PdPt3GeSi (Pmma) was studied in DFT (PBE), where its volume equals 15.4 Å³ per atom.
Within DFT (PBEsol), SSnO4 (Cmmm, orthorhombic) is found to have a volume of 11.2 Å³ per atom. Experiment gives SSnO4 (Pnma) a volume of 13.87 Å³/atom (diffraction).
Within r2SCAN meta-GGA, In2AsSb (Pmm2, orthorhombic) is found to have a volume of 31.8 Å³ per atom.
MgZnO2 (magnesium zinc oxide) (I-42d, tetragonal) (under biaxial strain of +1% in the (100) plane) was studied in rigid-ion Morse (force field), where its volume equals 11.9 Å³ per atom.
Within DFT (PBE), PdNi3Ge2Si2 (Pm) is found to have a volume of 13.8 Å³ per atom.
Within DFT (PBEsol), antiperovskite Cr3PtN (spin-restricted) is found to have a volume of 10.9 Å³ per atom.
PbCu2O2 (I41/amd) was studied in LDA+U, where its volume equals 14.1 Å³ per atom. In experiments on PbCu2O2 (C2/c), the volume is 15.08 Å³/atom (diffraction).
the Ti-Cu-Al compound TiCu2Al (P4/mmm, tetragonal) was studied in RPBE, where its volume equals 14.5 Å³ per atom. Experiment gives TiCu2Al (Fm-3m) a volume of 13.66 Å³/atom (diffraction).
Within r2SCAN meta-GGA, YIr2Si2 (yttrium iridium silicide) (I4/mmm, tetragonal) is found to have a volume of 16.4 Å³ per atom. In experiments on YIr2Si2 (P4/nmm), the volume is 16.12 Å³/atom (293 K, diffraction).
NbOsO4 (niobium osmium oxide) (Cmmm, orthorhombic) (uniaxial strain ε = +2% along [100]) was studied in r2SCAN meta-GGA, where its volume equals 11.3 Å³ per atom.
Li2TaNbO6 (lithium tantalum niobium oxide) (R3, rhombohedral) (under biaxial strain of +0.8% in the (0001) plane) was studied in PET-MAD-S 1.6 (machine-learned potential), where its volume equals 10.6 Å³ per atom.
Within SevenNet-0 (machine-learned potential), palladium monosilicide (PdSi) (P2_13, cubic) is found to have a volume of 14.4 Å³ per atom. In the lab, PdSi (Pnma) shows a volume of 14.51 Å³/atom (diffraction).
Within DFT (PBE), Ge3Si (P3m1) (+2.4% uniaxial strain along [1-100]) is found to have a volume of 23.4 Å³ per atom.
Within PBE+D3(BJ), LaAl2Ge2 (P-3m1) is found to have a volume of 22.2 Å³ per atom. In the lab, it shows a volume of 22.43 Å³/atom (diffraction).
Within DFT (PBEsol), PbSrHf2O6 (P4/mmm) is found to have a volume of 13.8 Å³ per atom.
Within DFT (PBE), CdCo2O3 (cadmium cobalt oxide) (I-4m2, tetragonal) (remark: not the ground state) is found to have a volume of 13.3 Å³ per atom.